With MACE-MPA-0 (machine-learned potential), we obtain for MgLu3N in Pm-3m (remark: without LO-TO splitting) a highest optical phonon frequency at Γ of 330 cm-1.
Calculations on LiYCl₄ in C2/m, No. 12 (+2% uniaxial deformation along [010]) with PET-OMat-S+D3(BJ) (machine-learned potential) (remark: without LO-TO splitting) yield a highest optical phonon frequency at Γ of 307 cm-1.
Calculations on BaGeP₂ in I4̄2d, No. 122 with SevenNet-0 (machine-learned potential) (remark: without LO-TO splitting) yield a highest optical phonon frequency at Γ of 289 cm-1.
With PET-OMAD-S (machine-learned potential), we obtain for Ag2CuSbTe4 in I-42m (remark: without LO-TO splitting) a highest optical phonon frequency at Γ of 176 cm-1.
With DFT (PBEsol), we obtain for CdHg₄Te₅ in Imm2, No. 44 (remark: without LO-TO splitting) a highest optical phonon frequency at Γ of 147 cm-1. In the lab, Hg0.8Cd0.2Te (alloy, F-43m) shows a highest zone-centre phonon of 154.2 cm⁻¹ (film, 30 K, far-infrared reflectivity).
Calculations on ruthenium tetroxide in I4̄2m, No. 121 (under 6 GPa) with HSE06+D3 (remark: without LO-TO splitting) yield a highest optical phonon frequency at Γ of 1018 cm-1.
With MACE-MPA-0 (machine-learned potential), we obtain for PbSi₇C₂Ge₆ in Imm2, No. 44 (+1.6% uniaxial deformation along [001]) (remark: without LO-TO splitting) a highest optical phonon frequency at Γ of 478 cm-1.
With DFT (PBEsol), we obtain for In₅P₄Sb in I4̄m2, No. 119 ((001) in-plane biaxial strain of -3%) (remark: without LO-TO splitting) a highest optical phonon frequency at Γ of 331 cm-1.
Calculations on AgSc₂In in P4/mmm, No. 123 with BEEF-vdW (remark: without LO-TO splitting) yield a highest optical phonon frequency at Γ of 222 cm-1.
With r2SCAN meta-GGA, we obtain for ZnAs2 in I4122 (remark: without LO-TO splitting) a highest optical phonon frequency at Γ of 266 cm-1.
With PET-OMat-S+D3(BJ) (machine-learned potential), we obtain for MgAl₂Se₄ in R3̄m, No. 166 (remark: without LO-TO splitting) a highest optical phonon frequency at Γ of 462 cm-1.
Calculations on post-perovskite magnesium metagermanate in Cmcm, No. 63 ((100) in-plane biaxial strain of +1%) with DFT (PBEsol) (remark: without LO-TO splitting) yield a highest optical phonon frequency at Γ of 702 cm-1. Measurements on unstrained MgGeO3 (R-3) find a highest zone-centre phonon of 722 cm⁻¹ (powder, Raman and infrared spectroscopy).